First-principles data

1. S5 Se3 Zr4 (Pm): r2SCAN+rVV10 lowest zone-centre optic mode frequency (negative when imaginary) 26.44 cm-1
2. Al1 Co1 Mn1 Ru1 (F-43m): PBEsol density 8.325 g/cc, mean nearest-neighbor separation 2.502 Å, unit-cell edge length a 5.779 Å, mean distance d_avg of the 8 nearest atoms from the Co site 2.502 Å
3. Bi2 S4 Sr1 (Cmcm): TASK calculated smallest direct gap 1.879 eV
4. Ca1 In1 Mg1 (P4/nmm), at 3 GPa: r²SCAN ΔV/V -6.676 %
5. Ga2 Pt1 Rh3 (P2/m): TPSS calculated VBM–CBM gap 0.0 eV
6. LiYSe2 (R-3m): HSE06 calculated VBM–CBM gap 2.3 eV
7. Co1 Ni8 (I4/mmm): WC magnetization M 0.7 Bohr magnetons per atom
8. MnGaGe (P4/nmm), -3.6% biaxial strain in the (100) plane: r2SCAN+rVV10 magnetization M 0.8 Bohr magnetons per atom [measured: unstrained MnGaGe (P4/nmm): saturation moment per atom = 0.5533 μB (4.2 K, saturation magnetization)]